Simulation summary

Within HSE06 hybrid DFT, V4WRu intermetallic in Cmmm, orthorhombic is found to have a lowest optical phonon frequency at Γ (imaginary shown as negative) of 176.9 cm-1.
Sc2NS in R-3m, rhombohedral was studied in HSE06 hybrid DFT (remark: doubtful: it includes the strain energy of another functional's geometry), where its ΔEf equals -2.0 eV atom⁻¹.
titanium niobium silicide (Ti3NbSi8) in Cm, monoclinic was studied in LAK, where its density of states within about 0.4 eV of the Fermi energy equals 0.312 states/eV per atom.
Y2Zr3Zn2 in R3m was studied in r2SCAN meta-GGA (remark: doubtful: the average over energy may be far from the value at the Fermi level itself, and can even change the other way), where its density of states within about 0.2 eV of the Fermi energy equals 0.492 states/eV per atom.
body-centered tetragonal ZnO (+1.6% uniaxial deformation along [001]) was studied in GGA-PBEsol, where its strain energy per atom equals 1.099 meV per atom and its longitudinal stress in uniaxial tension (+) or compression (−) equals 1.840 GPa.
MgTeO4 in I-4 was studied in HSEsol, where its calculated band-gap energy equals 5.1 eV.
Within HSE06 hybrid DFT, TaNbMo intermetallic in Imma, orthorhombic is found to have a density of states within about 0.2 eV of the Fermi energy of 0.349 states/eV per atom.
GeO2 in Pna21 (-0.5% uniaxial strain along [100]) was studied in HSE06 hybrid DFT, where its calculated smallest direct gap equals 5.779 eV, its strain energy per atom equals 0.054 meV per atom and its longitudinal stress in uniaxial tension (+) or compression (−) equals -0.217 GPa. Experiment gives unstrained GeO2 (rutile, P42/mnm) a band gap of 4.68 eV.
VMnGa in I4mm (+1.5% uniaxial strain along [001]) was studied in HSE06 hybrid DFT (remark: without LO-TO splitting), where its ω_max(Γ) equals 396 cm-1.
NiAg3 in P4/mmm was studied in GGA-PBEsol, where its electron-phonon resistivity at 300 K equals 4 μΩ·cm.
Within HSE06 hybrid DFT, TlOsOCl4 in C2/m, monoclinic (remark: doubtful: it includes the strain energy of another functional's geometry) is found to have a ΔEf of -0.7 eV atom⁻¹.
Within r2SCAN meta-GGA, TiCu2Ga intermetallic in Fm-3m, cubic is found to have a calculated density of 7.666 g/cm^3, a nearest-neighbor distance averaged over all atoms of 2.582 Å, a lattice constant a of 5.963 Å and a ⟨d⟩ from the Ga site to its 8 NNs of 2.582 Å.
Sn6SiC in P3m1, trigonal (+1.5% (0001) biaxial strain) was studied in r2SCAN meta-GGA, where its average volume per atom equals 29 Å³ per atom.
Within GGA-PBEsol, Ac4N2S3 in C2/m is found to have a K0 of 56 GPa.
MgSiO3 in P21/m was studied in SevenNet-0+D3(BJ) (machine-learned potential) (remark: without LO-TO splitting), where its ω_max(Γ) equals 1018 cm-1. Measurements on MgSiO3 (R-3) find a highest zone-centre phonon of 802 cm⁻¹ (powder, 293 K, Raman spectroscopy).
Within GGA-PBEsol, gallium tantalum oxide (GaTaO4) in C2/m, monoclinic is found to have a lowest optical phonon frequency at Γ (imaginary shown as negative) of 84.71 cm-1, an ε∞ (isotropic average) of 4.276, a directionally averaged lattice thermal conductivity κL at 300 K of 8.326 W/(m·K), a direction-averaged lattice contribution to the thermal conductivity at 300 K with every element isotopically pure of 8.336 W/(m·K) and a n∞ (orientational average) of 2.068.